DFT results

With HSE06, we obtain for PbNb₂O₂F₈ in P-1 (remark: doubtful: it includes the strain energy of another functional's geometry) an E_f of -3.0 eV atom⁻¹. Calculations on ilmenite-type LiNbO3 in R-3 with HSE06 yield a calculated VBM–CBM gap of 5.6 eV. In the lab, LiNbO3 (R3c) shows an optical gap of 3.85 eV (single crystal, congruent composition, absorption edge at 322 nm). Calculations on FeS in P-6m2 with MS-PBEl (remark: not the ground state; doubtful) yield an atomic volume of 15 A^3/atom. Measurements on FeS (P-62c) find a volume of 15.10 Å³/atom (diffraction). With r²SCAN+rVV10, we obtain for InGa₂Al₂P₅ in I-4m2 (remark: doubtful: it includes the strain energy of another functional's geometry) an E_f of -0.5 eV atom⁻¹. Calculations on Mg₂Be₃S₄Se in Imm2 with PET-OMAD-S (machine-learned potential) yield a bulk modulus B0 of 73 GPa. Calculations on Lu₃Co₂Zn in P4/mmm with r2SCAN yield an E_f of -0.3 eV atom⁻¹. With HSE06, we obtain for NaAlSe₂ in P-3m1 a lowest optical phonon frequency at Γ (imaginary shown as negative) of 124.5 1/cm. With r2SCAN, we obtain for Ti₄CrN₄ in I4/m (+2.4% biaxial strain in the (001) plane) a lattice parameter a of 6.749 Å, a c lattice constant of 4.184 Å, a density ρ of 5.219 g/cm^3, a ⟨dNN⟩ of 2.028 Å, a distance from titanium to the closest atom in its first coordination shell of 2.018 Å and a longest Ti–X distance (X = first-shell neighbor) of 2.228 Å. Calculations on aluminum tetraoxycarbide in Cmc2₁ (-0.5% uniaxial strain along [100]) with v2-sregTM yield an optical absorption threshold at 10 per micron of 5.216 eV, a reflectance (589 nm) of 9.280 %, a refractive index n (λ = 589 nm) of 1.876, an extinction coefficient at 589 nm of 0.000, a refractive index n (λ = 193 nm) of 2.442 and an extinction coefficient at 193 nm of 0.773. Experimentally, unstrained Al4CO4 (orthorhombic) has a refractive index of 1.985 (at 589 nm, least principal value). Calculations on Mn3Fe2Pd2 in R3m (on the lattice of Mn3Fe2Co2) with HSE06 yield a density of electronic states g(E) within roughly 0.2 eV on either side of the Fermi level of 0.941 states/eV per atom. Calculations on Al₆Te₂Se₃S in P3m1 (-2% biaxial strain in the (0001) plane) with TM yield a direction-averaged hole mass mh (harmonic mean) of 0.321 m_e. With HSE06, we obtain for Sr₃Mg₂Ag₂As₄ in P-3m1 an electron effective mass of 0.08 m_e. Calculations on Ti₈Co₃Cu in C222 with EAM (force field) (remark: doubtful: it relaxed to a cell whose proportions differ from the given one's by over 8%) yield an atomic volume of 16 A^3/atom. Calculations on Ge₂S₃H₂ in R-3 (-1.5% biaxial strain in the (0001) plane) with SevenNet-l3i5+D3(BJ) (machine-learned potential) (remark: doubtful: it relaxed to a cell whose proportions differ from the given one's by over 8%) yield a total energy per atom referenced to zero strain of 0.661 meV/atom and a half-trace of the in-plane stress tensor (compression negative) of -0.377 GPa. With r²SCAN+D3(BJ), we obtain for Hf₂SnSe₃Te₃ in P3m1 a density ρ of 7.047 g/cm^3, a ⟨dNN⟩ of 2.778 Å, a lattice parameter a of 3.893 Å, a c lattice constant of 19.67 Å and a mean Sn-site bond distance (CN = 6) of 2.896 Å. With HSE06, we obtain for ZrTiGe₂O₈ in I-4 (-1.2% biaxial strain in the (001) plane) an atomic volume of 10 A^3/atom. With PBEsol, we obtain for body-centered cubic rubidium a C44 of 2.04 GPa and a Poisson's ratio (Voigt–Reuss–Hill average) of 0.357. When it is measured, the C44 is 1.71 GPa (cubic, single crystal, 170 K) and the Poisson's ratio is 0.29 (bcc). With rev-vdW-DF2, we obtain for H₂FeO₂ in C2/m (on the lattice of H2MnO2) a highest spin magnetic moment among all atomic sites of 3.559 Bohr magnetons. Experiment gives unstrained H2FeO2 (P-3m1) an ordered moment of 3.5 μB (for Fe, 10 K, neutron powder diffraction). Calculations on CSe2 in P42/mnm (at 4.5 GPa) with HLE17 yield an electron effective mass of 0.83 m_e. Calculations on LaScAl2O6 in P-3m1 with r2SCAN yield an optical absorption threshold at 10 per micron of 5.052 eV, a reflectance (589 nm) of 11.28 %, a refractive index n (λ = 589 nm) of 2.011, an extinction coefficient at 589 nm of 0.000, a refractive index n (λ = 193 nm) of 2.239 and an extinction coefficient at 193 nm of 0.545. Calculations on SrBi₂O₆ in P-31m (at 7.5 GPa) with PBEsol yield an atomic volume of 15 A^3/atom. In the lab, SrBi2O6 (P-31m) at ambient pressure shows a volume of 15.77 Å³/atom (diffraction). Calculations on SrNiSb₂O₆ in R3 with r2SCAN yield a highest spin magnetic moment among all atomic sites of 1.658 Bohr magnetons. Calculations on Ti2NbSn in P42/mmc (on the lattice of Ti2VSn) with r²SCAN+rVV10 yield a density of electronic states g(E) within roughly 0.4 eV on either side of the Fermi level of 1.301 states/eV per atom. Calculations on Ta₆NbWC₄N₄ in Fmm2 (+1% uniaxial strain along [010]) with r2SCAN yield a density of electronic states g(E) within roughly 0.4 eV on either side of the Fermi level of 0.426 states/eV per atom, a total energy per atom referenced to zero strain of 1.766 meV/atom and a σ (uniaxial, tension positive) of 5.023 GPa. Calculations on Ga4Si2TeSe in I-4 (at 1 GPa) with HSE06 yield a calculated VBM–CBM gap of 1.3 eV. With SevenNet-l3i5 (machine-learned potential), we obtain for CdTaNi₂ in P4/mmm an E_f of -0.1 eV atom⁻¹. With LDA, we obtain for IrNi₇ in Fm-3m a net spin moment of 0.4 Bohr magnetons per atom. Calculations on Ca₂NbIrO₆ in Fm-3m with PBEsol yield a density ρ of 6.306 g/cm^3, a ⟨dNN⟩ of 2.120 Å, a lattice parameter a of 7.862 Å and a mean Ca-site bond distance (CN = 12) of 2.780 Å. With HSE06, we obtain for CaF2 in Fm-3m (-0.5% uniaxial strain along [111]) a calculated VBM–CBM gap of 9.4 eV. In experiments on unstrained CaF2 (Fm-3m), the band gap is 11.8 eV (indirect). With r²SCAN+D3(BJ), we obtain for C6H22N2O6P2 in P21/c an electron effective mass of 1.53 m_e. Calculations on Y2Ag2Ga3 in C2/m with PET-OMat-S (machine-learned potential) yield an E_f of -0.4 eV atom⁻¹. Calculations on LiCuSnTe3 in P21/m with PBEsol yield a density ρ of 6.075 g/cm^3, a ⟨dNN⟩ of 2.768 Å, a lattice parameter a of 8.393 Å, a lattice parameter b of 4.360 Å, a c lattice constant of 8.607 Å and a lattice angle β of the conventional cell of 96.92 °.